DFT results

We ran r2SCAN meta-GGA on Cs2SrPbCl6 [Fm-3m, cubic] and found that its ΔHf is -2.17 eV per atom.
We ran r2SCAN+rVV10 on LiCaN [P4_2/mmc, tetragonal] and found that its ΔHf is -0.81 eV per atom. In the lab, LiCaN (Pnma) shows a formation enthalpy of -217 kJ/mol (powder, high-temperature oxide melt drop solution calorimetry).
We ran vdW-DF3-opt1 on chalcopyrite magnesium silicon phosphide and found that its ΔHf is -0.45 eV per atom.
When SrAu3 [R-3m, rhombohedral] is calculated with BEEF-vdW, the ΔHf is -0.57 eV per atom.
When Zr2VW [R-3m, rhombohedral] is calculated with WC (remark: doubtful: it includes the strain energy of another functional's geometry), the ΔHf is 0.16 eV per atom.
When magnesium peroxide (MgO2) [Pa-3, cubic] is calculated with DFT-LDA, the ΔHf is -2.04 eV per atom. When MgO2 (Pa-3) is measured, the formation enthalpy is -148.9 kcal/mol (298 K).
When CaPdRhP2 [I-4m2, tetragonal] is calculated with r2SCAN meta-GGA, the ΔHf is -0.96 eV per atom.
We ran WC on AgTlTe [P4/nmm] (remark: doubtful: it includes the strain energy of another functional's geometry) and found that its ΔHf is -0.12 eV per atom. Measurements on AgTlTe (Pnma) find a formation enthalpy of -62.8 kJ/mol (298 K, EMF).
When KCuSe [Cmcm, orthorhombic] is calculated with r2SCAN+SOC, the ΔHf is -0.76 eV per atom.
When K2HgSe [Fm-3m, cubic] is calculated with PET-MAD-S 1.6 (machine-learned potential), the ΔHf is -0.91 eV per atom.
When Ba3Y4O9 [R3, rhombohedral] is calculated with r2SCAN meta-GGA (remark: doubtful), the ΔHf is -3.47 eV per atom.
We ran DFT (PBEsol) on RbPN2 [Fd-3m, cubic] (remark: doubtful) and found that its ΔHf is -0.63 eV per atom.
When NaLuBi2O6 [R3, rhombohedral] is calculated with r2SCAN+D3(BJ)-ATM, the ΔHf is -1.92 eV per atom.
When Na2TeBr3Cl3 [Cm] is calculated with r2SCAN meta-GGA, the ΔHf is -1.19 eV per atom.
We ran MACE-MPA-0 (machine-learned potential) on MoCu2 [P6/mmm, hexagonal] and found that its ΔHf is 0.25 eV per atom.
We ran SCAN on MgScSe2 [R-3m, rhombohedral] and found that its ΔHf is -1.53 eV per atom.
We ran DFT-LDA on In2NSb [R3m, rhombohedral] (remark: doubtful: it includes the strain energy of another functional's geometry) and found that its ΔHf is 0.06 eV per atom.
We ran HSE06 hybrid DFT on YTaN2O [Fmm2] and found that its ΔHf is -1.99 eV per atom.
We ran DFT (PBEsol) on Ag5F4Br [I4/m] and found that its ΔHf is -0.77 eV per atom.
When Zr3CuZn2 [P4mm, tetragonal] is calculated with r2SCAN meta-GGA, the ΔHf is -0.18 eV per atom.
We ran DFT (PBEsol) on TiCuZnIn [F-43m, cubic] and found that its ΔHf is -0.06 eV per atom.
We ran r2SCAN meta-GGA on Ti2SnPtSe8 [P2/m, monoclinic] (remark: doubtful: it includes the strain energy of another functional's geometry) and found that its ΔHf is -0.79 eV per atom.
When Ag4HClBr2 [P2/m, monoclinic] is calculated with HSE06 hybrid DFT, the ΔHf is -0.29 eV per atom.
We ran rVV10 on Mo3SSe5 [P3m1, trigonal] and found that its ΔHf is -0.43 eV per atom.